First-principles data

Compound, Symmetry, System, Method, Remark, Mean atomic volume [Å³ per atom], measured
orthorhombic TaPtTe5, Cmcm, "(010) biaxial strain, ε = -1.5%", rev-vdW-DF2, -, 27.5, -
orthorhombic BaCd2Al, Cmcm, -, MACE-MPA-0 (machine-learned potential), -, 27.9, -
VFeRhPt, Pmmm, at 12 GPa, DFT-PBEsol, doubtful, 12.5, -
CdHg5SSe5, P3m1, -, DFT-r2SCAN, -, 29.0, -
tetragonal NiZn3, I4/mmm, -, DFT-PBEsol, -, 12.5, -
orthorhombic Hf4Ru3Co, Pmmm, "(001) biaxial strain, ε = +1%", DFT-PBEsol, -, 16.3, -
orthorhombic BaIr2Tl5, Immm, external pressure of 1.5 GPa, DFT-PBEsol, -, 24.6, -
tetragonal Sr2Ir4InGe3, P-4m2, -, PET-OMat-S (machine-learned potential), -, 20.0, -
MoAu5, P-62m, -1% biaxial strain in the (0001) plane, DFT-HSE06, -, 17.0, -
tetragonal Ca2WO4, I4/mmm, -, DFT-PBEsol, -, 12.9, -
hexagonal Y2ZrCu6, P6/mmm, -, PET-OMat-S (machine-learned potential), -, 17.3, -
orthorhombic Ti2W5, Fmmm, "(001) biaxial strain, ε = -1.5%", DFT-r2SCAN, -, 15.7, -
tetragonal SnInO4, I-4m2, -, DFT-r2SCAN, -, 14.4, -
monoclinic molybdenum diphosphide, C2/m, +1.2% uniaxial deformation along [001], DFT (LDA), -, 14.2, -
orthorhombic Ag2CuAsSe4, Ama2, -, PET-MAD-S 1.6 (machine-learned potential), -, 23.8, -
CCl3F3Si, C2/m, +0.8% uniaxial strain along [100], HSE06+D3, -, 22.1, unstrained CCl3F3Si (C2/m): volume 21.24 Å³/atom (diffraction)